Crystal & Symmetry & Case & lab value & Functional & Remark & Result \\
\hline
Sn$_3$Se$_4$Te$_2$ & P$\bar{3}$m1, No. 164 & +2% biaxial strain in the (0001) plane, other dimensions held & - & PBE+D3(BJ) & - & E$_{strain}$ 6.689 meV atom⁻¹; average in-plane stress (tensile positive) 1.953 GPa \\
Ag$_2$V$_3$S$_6$Te & P$\bar{6}$2m, No. 189 & - & - & vdW-DF-cx & - & average DOS within approximately ±0.4 eV of the Fermi level 0.434 states/eV per atom \\
RuNbO$_4$ & Cmmm, No. 65 & - & - & GGA-PBEsol & - & unit-cell parameter a 6.490 Å; unit-cell parameter b 6.590 Å; c lattice constant 3.083 Å; mass density 6.498 g/cc; mean nearest-neighbor separation 1.994 Å; min. Ru–1NN distance 1.988 Å \\
InGaSc$_2$N$_4$ & R3m, No. 160 & - & - & PET-OMAD-S (machine-learned potential) & - & average volume per atom 14 Å³/atom \\
alpha-Li$_3$N & - & +2% biaxial strain in the (0001) plane & - & GGA-PBE & - & out-of-plane strain ε$_⊥$ for the (0001) orientation -0.198 % \\
SnGeTe$_2$ & R$\bar{3}$m, No. 166 & - & - & PET-MAD-S 1.6 (machine-learned potential) & without LO-TO splitting & highest phonon wavenumber at q = 0 (without LO–TO splitting) 138 1/cm \\
Cd2Zn3S5 & R3m & - & - & GGA-PBEsol & - & average volume per atom 21 Å³/atom \\
cubic BaZrO3 & Pm-3m & - & a = 4.193 Å (cubic perovskite), density 6.26 g/cm³ (cubic, theoretical (X-ray) density) & GGA-PBE & - & unit-cell parameter a 4.228 Å; mass density 6.075 g/cc; mean nearest-neighbor separation 2.289 Å; min. Ba–1NN distance 2.990 Å; distance from Ba to its farthest first-shell neighbor 2.990 Å \\
Si-III & - & - & - & revPBE & doubtful: it includes the strain energy of another functional's geometry & energy relative to the diamond cubic phase 170.0 meV atom⁻¹ \\
NaAg$_4$Br$_5$ & C2/m, No. 12 & - & - & GGA-PBE & - & min. Ag–1NN distance 2.890 Å; distance from Ag to its farthest first-shell neighbor 2.943 Å \\
FeCo$_4$Ni & P3m1, No. 156 & -0.5% biaxial strain in the (0001) plane & - & r2SCAN meta-GGA & - & computed electronic band gap 0.0 eV \\
1T-TaSe$_2$ & - & - & TaSe2 (P63/mmc): volume 21.58 Å³/atom (diffraction) & r²SCAN+rVV10 & - & average volume per atom 22 Å³/atom \\
Ti$_2$GeO & Cmmm, No. 65 & - & - & GGA-PBEsol & - & average volume per atom 14 Å³/atom \\
PdFe$_2$ & Immm, No. 71 & - & - & vdW-DF2 & doubtful: it relaxed to a cell whose proportions differ from the given one's by over 8%; without LO-TO splitting & highest phonon wavenumber at q = 0 (without LO–TO splitting) 244 1/cm \\
HfZr$_3$O$_8$ & C2/c, No. 15 & - & - & GGA-PBEsol & - & average volume per atom 11 Å³/atom \\
Zr2NbN3 & P-3m1 & +1% biaxial strain in the (0001) plane & - & GGA-PBEsol & - & average DOS within approximately ±0.2 eV of the Fermi level 0.375 states/eV per atom; E$_{strain}$ 3.164 meV atom⁻¹; average in-plane stress (tensile positive) 4.546 GPa \\
Sc$_4$AlN$_5$ & R$\bar{3}$m, No. 166 & - & - & PET-MAD-S 1.6 (machine-learned potential) & - & VRH shear modulus G 163.8 GPa; aggregate Young's modulus Y (VRH) 390.0 GPa; single-crystal elastic constant C11 435.4 GPa; single-crystal elastic constant C12 110.4 GPa; single-crystal elastic constant C13 84.43 GPa; single-crystal elastic constant C33 461.6 GPa \\
M'-YTaO$_4$ & P2/c, No. 13 & - & volume 12.25 Å³/atom (diffraction) & PET-OMat-S (machine-learned potential) & - & average volume per atom 13 Å³/atom \\
HfSe$_2$ & Pa$\bar{3}$, No. 205 & - & - & rev-vdW-DF2 & - & average volume per atom 24 Å³/atom \\
MoSSe & P-3m1 & +1.5% uniaxial strain along [0001] & - & PBE+D3(BJ) & - & E$_{strain}$ 0.583 meV atom⁻¹; applied uniaxial stress (σ > 0 for tension) 0.840 GPa \\
CoNiAl & I4mm & +1.5% uniaxial strain along [110] & - & SevenNet-l3i5 (machine-learned potential) & doubtful: it relaxed to a cell whose proportions differ from the given one's by over 8% & average volume per atom 12 Å³/atom \\
Mn$_2$AlC$_2$ & Cmmm, No. 65 & - & - & DFT-LDA & - & average DOS within approximately ±0.2 eV of the Fermi level 0.750 states/eV per atom; max. atomic spin moment m$_s$ 0.001 μ_B \\
K$_2$Fe$_2$O$_3$ & I2$_1$3, No. 199 & - & - & r2SCAN meta-GGA & - & max. atomic spin moment m$_s$ 3.480 μ_B \\
SiTeH$_2$ & P4/mmm, No. 123 & - & - & PET-OMAD-S (machine-learned potential) & - & minimum optical phonon frequency ω$_{min}$ at the Γ point (imaginary modes negative) -50.40 1/cm \\
MgZnO$_2$ & P3m1, No. 156 & -3% uniaxial strain along [0001] & - & GGA-PBE & - & minimum optical phonon frequency ω$_{min}$ at the Γ point (imaginary modes negative) 134.7 1/cm; mean electronic dielectric constant ε$_∞$ 3.776 \\
Ba$_2$ZrTiO$_6$ & P4/mmm, No. 123 & at 16 GPa & - & GGA-PBE & - & effective mass of electrons 0.58 m0 \\
Ca3Mn2CrO8 & P21 & - & - & PBE+U & - & unit-cell parameter a 5.466 Å; unit-cell parameter b 5.465 Å; c lattice constant 11.30 Å; cell angle beta (conventional cell) 90.10 ° \\
InGa$_4$ & P4/nbm, No. 125 & - & - & r²SCAN+rVV10 & - & average DOS within approximately ±0.2 eV of the Fermi level 0.359 states/eV per atom \\
TiO2 & P6222 & - & TiO2 (P42/mnm): volume 10.41 Å³/atom (diffraction) & DFT-LDA & - & average volume per atom 19 Å³/atom \\
WMoSi$_4$ & Cmme, No. 67 & - & - & optB88-vdW & - & average volume per atom 14 Å³/atom \\
Al$_2$PAs & R3m, No. 160 & at 1.5 GPa & - & PET-OMAD-S (machine-learned potential) & - & average volume per atom 21 Å³/atom \\
ilmenite-type MnSnO3 & R-3 & -0.75% uniaxial strain along [1-100] & - & DFT-LDA & - & magnetization M 0.0 μ_B/atom \\